- monoclinic Mo3FeN4 (space group P2/m), uniaxial strain ε = +1.5% along [010]: PBE volume 9.9 Å^3/atom
- perovskite-type YRh3B (space group Pm-3m), +4.5% biaxial strain in the (110) plane, other dimensions held: PBEsol theoretical bandgap 0.00 eV [experiment: unstrained YRh3B (Pm-3m): band gap 0 eV (a metal, no gap)]